DFT results

CsRbBrI in P4/mmm, no. 123 by optB88-vdW (remark: without LO-TO splitting) → highest Γ-point phonon frequency 94 cm^-1
BAl₄P₄As in I-4, no. 82 by TASK → mh* (harmonic average over directions) 0.343 m_0
Co₂AgCu₂In in P-6m2, no. 187 by PBEsol → power reflection coefficient at 589 nm 55.16 %, refractive index at 589 nm 2.197, extinction coefficient at 589 nm 3.062, refractive index at 193 nm 1.216, extinction coefficient at 193 nm 1.998
MgTiAu4 in Cmmm by r2SCAN+SOC → volume per atom 16.9 Å^3/atom
β-stannous sulfide, under uniaxial strain of -1.6% in the [010] direction by SCAN → calculated band-gap energy 0.42 eV [measured: unstrained SnS (orthorhombic, Pnma): band gap 1.1 eV (approximate)]
Ca7Bi3O2 in I4/mmm, on the lattice of Sr7Bi3O2 by HSE06 → calculated band-gap energy 0.00 eV
Sr₂CaMgCu₄P₄ in C2/m, no. 12 by PBEsol → enthalpy of formation -0.75 eV/atom
α-mercury(II) sulfide by PET-OMAD-S+D3(BJ) (machine-learned potential) → volume per atom 21.5 Å^3/atom [measured: volume 23.55 Å³/atom (diffraction)]
Ni₃Cu₃Sn₂ in Pmmm, no. 47 by PBEsol → lowest Γ-point phonon frequency excluding acoustic modes (imaginary reported as negative) 96.53 cm^-1
Y₄PdAu₂Zn in R-3m, no. 166, [11-20] axis strained by +2%, remaining dimensions unchanged by r2SCAN → average distance from each atom to its closest neighbor 3.038 angstrom, shortest center-to-vertex distance in the Pd coordination polyhedron 3.008 angstrom, distance from Pd to its farthest first-shell neighbor 3.109 angstrom
Cd₅HgS₃Te₃ in Cm, no. 8 by LAK → electron effective mass m* 0.11 m_0
BaCaMn4Sb4 in Pm by PBEsol → average distance from the Sb site to its first coordination shell 2.678 angstrom